Calculations on Ba4AgZn (P4/mmm) with DFT-HSE06 yield an incompressibility of 15 GPa.
With r2SCAN+SOC, we obtain for Zr3NbSi4 (Pm) an enthalpy of formation of -0.88 eV/atom.
Measurements on unstrained Sn (I41/amd) find a volume of 27.06 Å³/atom (298 K, diffraction). With GFN1-xTB (tight binding), we obtain for β-Sn (#141) ([100] axis strained uniaxially by +1.5%) (remark: doubtful) an atomic volume of 21.8 A^3/atom.
Calculations on ZnPdPtSc (#119) with PET-OMat-S (machine-learned potential) yield an elastic stiffness c44 of 65.33 GPa, a Hill-averaged Poisson ratio of 0.344, a polycrystalline longitudinal elastic wave velocity v$_{l}$ of 4.301 km/s, a transverse acoustic velocity v$_{T}$ in polycrystalline form of 2.095 km/s and a θ$_{D}$ from elastic constants of 277.6 K.
With r2SCAN+D3(BJ)-ATM, we obtain for K2LiAlH6 (Fm-3m) (+1.6% biaxial strain in the (001) plane) an atomic volume of 11.7 A^3/atom.
With optPBE-vdW, we obtain for AlNb$_{2}$SiGe (#44) an electronic DOS in a window of about ±0.2 eV centered on the Fermi energy of 0.489 states/eV per atom.
With r2SCAN+D3(BJ), we obtain for YHTeSe (Pm) a min. optical phonon freq. at Γ (imag. as negative) of 37.39 1/cm.
With rVV10, we obtain for Bi$_{4}$Sb$_{2}$S$_{3}$ (#164) (+2.25% biaxial (0001) strain at constant perpendicular cell length) (remark: without LO-TO splitting) a highest optical phonon frequency at Γ of 191 1/cm.
With optB88-vdW, we obtain for Zr$_{2}$Si (#189) an electronic DOS in a window of about ±0.2 eV centered on the Fermi energy of 0.835 states/eV per atom.
With PBE0, we obtain for Zn$_{3}$Ca$_{2}$O$_{5}$ (#160) a calculated lowest direct band-gap energy E$_{dir}$ of 3.596 eV.
Calculations on CuNi$_{2}$PdSc$_{4}$ (#166) (+1% biaxial strain parallel to (10$\bar{1}$0)) with MACE-MPA-0 (machine-learned potential) (remark: without LO-TO splitting) yield a highest optical phonon frequency at Γ of 207 1/cm.
Calculations on HgSnMgPbTe$_{4}$ (#10) with DFT-HSE06 yield an atomic volume of 30.3 A^3/atom.
Calculations on ZnBa$_{2}$Ge (#225) with DFT-PBEsol yield an enthalpy of formation of -0.35 eV/atom.
Calculations on BaPtAl2 (R-3m) with DFT-PBEsol yield a calculated electronic band gap of 0.00 eV.
With LAK, we obtain for Ru$_{4}$Ti (#87) (remark: doubtful: it includes the strain energy of another functional's geometry) an enthalpy of formation of -0.11 eV/atom.
With SCAN, we obtain for C15 NbCr2 (Fd-3m) (+2.4% uniaxial strain along [110]) an electronic DOS in a window of about ±0.2 eV centered on the Fermi energy of 1.039 states/eV per atom.
Calculations on Al$_{7}$Pt (#10) with DFT-PBEsol yield an electronic DOS in a window of about ±0.2 eV centered on the Fermi energy of 0.372 states/eV per atom.
In the lab, In0.5Ga0.5N (alloy, wurtzite, P63mc) shows a band gap of 1.75 eV (film, 295 K, optical absorption). With DFT-HSE06, we obtain for InGaN2 (P-4m2) (at 20 GPa) a calculated electronic band gap of 1.86 eV.
Calculations on Ga$_{3}$Sr$_{2}$Ba (#2) with PET-OMAD-S (machine-learned potential) yield a transverse acoustic velocity v$_{T}$ in polycrystalline form of 2.437 km/s and a θ$_{D}$ from elastic constants of 243.7 K.
With rev-vdW-DF2, we obtain for In$_{4}$CuRh$_{3}$ (#123) an atomic volume of 16.7 A^3/atom.
With DD-r2SCANH, we obtain for CClF$_{3}$ (#36) (pressurized to 4 GPa) a calculated electronic band gap of 11.77 eV.
Calculations on LaOBr (P4/nmm) (at 0.5 GPa) with DFT-PBEsol yield a min. optical phonon freq. at Γ (imag. as negative) of 94.44 1/cm.
With PET-OMat-S (machine-learned potential), we obtain for Au$_{2}$YBa (#123) an atomic volume of 27.8 A^3/atom.
With DFT-PBEsol, we obtain for Cd$_{3}$FeSe$_{4}$ (#111) an electronic DOS in a window of about ±0.4 eV centered on the Fermi energy of 0.368 states/eV per atom, a highest phonon frequency at q = 0 for the cell used in the calculation of 240.8 1/cm and a largest on-site spin moment of 3.166 μ_B.